First-principles data

Compound; Symmetry; expt.; Functional; Remark; net magnetic moment μ [μB per atom]
post-perovskite CaIrO3; -; saturation moment per atom 0.008 μB (polycrystal, 5 K, SQUID magnetometry); HSE06+D3; in its own antiferromagnetic order; 0.00
GdPt2; Fd-3m, no. 227; saturation moment per atom 2.26 μB; r2SCANh; -; 2.38